Computed values

PET-MAD-S 1.6 (machine-learned potential) run on In5N4As in R3m, #160 finished: bulk modulus K = 110 GPa
r2SCAN run on SnWO5 in Cc, #9 (remark: doubtful) finished: hole effective mass (harmonic mean over directions) = 7.828 m_0
SevenNet-l3i5 (machine-learned potential) run on LiNbO3 in Cmcm finished: enthalpy of formation = -2.37 eV per atom [lab value: LiNbO3 (rhombohedral, R3c): formation enthalpy -1342 kJ/mol (powder, 298 K, oxide melt solution calorimetry with thermochemical cycle)]
rev-vdW-DF2 run on PbSiCSn in R3m, #160 finished: calculated density = 7.385 g/cc, average nearest-neighbor distance = 2.397 angstrom, lattice parameter along the a axis = 3.314 angstrom, cell parameter along the c axis = 51.92 angstrom, average distance from the Pb site to the atoms in its nearest-neighbour shell = 3.199 angstrom
PBE+D3 run on arsenic (As), two-dimensional structure finished: mean 2D Young's modulus = 31.32 N/m
LDA run on Mn2Al2PbGe in P4mm, #99 finished: density of electronic states g(E) within roughly 0.2 eV on either side of the Fermi level = 0.745 states/eV per atom, electron spin polarization in an energy window around EF = -66.92 %, maximum local spin moment = 1.554 μB
mBJ run on HfSnGe4Si2O16 in C2/m finished: computed bandgap = 3.92 eV
PBEsol run on Ca2LaRuO6 in R-3, #148 (remark: not the ground state) finished: bulk modulus K = 128 GPa
PET-OMat-S (machine-learned potential) run on lithium iron phosphate (LiFePO4) in I-4, #82 finished: energy difference ΔE with respect to the Pnma phase = 64.23 meV/atom
r2SCAN run on HfNbGe2O8 in I-4m2, #119 (remark: doubtful: it includes the strain energy of another functional's geometry) finished: enthalpy of formation = -2.48 eV per atom
PBE run on IrCo2PtSi4 in Pm, #6 (remark: doubtful: it includes the strain energy of another functional's geometry) finished: enthalpy of formation = -0.55 eV per atom
PBE run on Ag3Hg3Sn2 in Pmm2, #25 finished: average volume per atom = 23.2 Å^3/atom
PET-OMat-S (machine-learned potential) run on CdPb2Te3 in C2, #5 finished: enthalpy of formation = -0.38 eV per atom
LDA run on MnHgTe2 in R3m, #160 (remark: not the ground state) finished: enthalpy of formation = 0.00 eV per atom
MS2 run on HfZrNi6 in P-6m2, -1.5% biaxial strain in the (10-10) plane finished: average volume per atom = 12.3 Å^3/atom
MACE-MPA-0 (machine-learned potential) run on Li7MnAs4 in P-42m finished: average volume per atom = 19.3 Å^3/atom
PBEsol run on Li2CdZnF6 in R3, #146, (11-20) in-plane biaxial strain of -1.5%, no out-of-plane cell relaxation finished: average nearest-neighbor distance = 1.955 angstrom, smallest first-neighbour distance of lithium = 1.904 angstrom, longest Li bond length in the first coordination shell = 2.145 angstrom
PBE run on titanium aluminide (TiAl) in P-6m2, #187, +0.8% biaxial strain parallel to (11-20) finished: out-of-plane strain ε⊥ for the (11-20) orientation = -1.062 %
PBEsol run on Zn3S2Se in P3m1 (remark: without LO-TO splitting) finished: highest Γ-point phonon frequency = 334 1/cm
PBEsol run on cubic HfO2 in Fm-3m, at 8 GPa finished: εs = 30.6 [lab value: HfO2 (Fm-3m) at ambient pressure: static permittivity 22 (single crystal, 298 K, stabilized with 15% yttria)]
MACE-MPA-0 (machine-learned potential) run on WTi3Si2Ta2 in Pm, #6 finished: enthalpy of formation = -0.21 eV per atom
GFN1-xTB (tight binding) run on GeBi2Te4 in I-4m2, #119 finished: lowest zone-center optical phonon frequency (negative if imaginary) = -188.6 1/cm
PET-OMat-S (machine-learned potential) run on Be4TeO7 in F-43m, #216, under 6 GPa pressure finished: average volume per atom = 9.1 Å^3/atom [lab value: Be4TeO7 (F-43m) at ambient pressure: volume 9.06 Å³/atom (diffraction)]
r2SCAN run on Ga4Al2P3As3 in P3m1, #156, uniaxial strain ∥ [11-20]: +1% finished: lattice parameter along the a axis = 3.923 angstrom, cell parameter along the c axis = 19.37 angstrom, calculated density = 4.156 g/cc, average nearest-neighbor distance = 2.399 angstrom, smallest first-neighbour distance of arsenic = 2.422 angstrom, longest As bond length in the first coordination shell = 2.461 angstrom
PBEsol run on orthorhombic TiNiSi in Pnma, #62, -1% biaxial strain parallel to (001) finished: density of electronic states g(E) within roughly 0.4 eV on either side of the Fermi level = 0.514 states/eV per atom, total energy per atom referenced to zero strain = 2.858 meV/atom, average in-plane stress (σxx + σyy)/2 (tensile > 0) = -3.611 GPa
BLYP run on La2ScAlO6 in R-3, #148, +1.6% biaxial strain parallel to (0001) finished: computed bandgap = 4.16 eV
revPBE run on HgZnCl4, sheet, +3% uniaxial strain in its plane, at right angles to a shortest lattice vector finished: conduction band minimum below the vacuum level = 4.95 eV
optB88-vdW run on ordered InCl0.75Br0.25 in P4/mmm, #123 (remark: doubtful) finished: me* = 0.19 m_0
vdW-DF2 run on Si2CO6 in C222 (remark: doubtful: it includes the strain energy of another functional's geometry) finished: enthalpy of formation = -2.10 eV per atom
PBE run on Cd2BiCl in R3m, #160 finished: calculated density = 5.319 g/cc, average nearest-neighbor distance = 2.849 angstrom, lattice parameter along the a axis = 4.888 angstrom, mean distance d_avg of the 4 nearest atoms from the Cd site = 2.905 angstrom
rSCAN run on lanthanum cobaltite (LaCoO3) in Imma, #74, ferromagnetic order (remark: doubtful: it includes the strain energy of another functional's geometry) finished: enthalpy of formation = -2.56 eV per atom [lab value: LaCoO3 (R-3c): formation enthalpy -2.554 eV/atom (powder, 298.15 K, acid solution calorimetry)]
PBE+D3(BJ) run on AlGaPAs in Pmc21, #26, under +2.4% shear between [001] and [010] finished: hole effective mass (harmonic mean over directions) = 0.265 m_0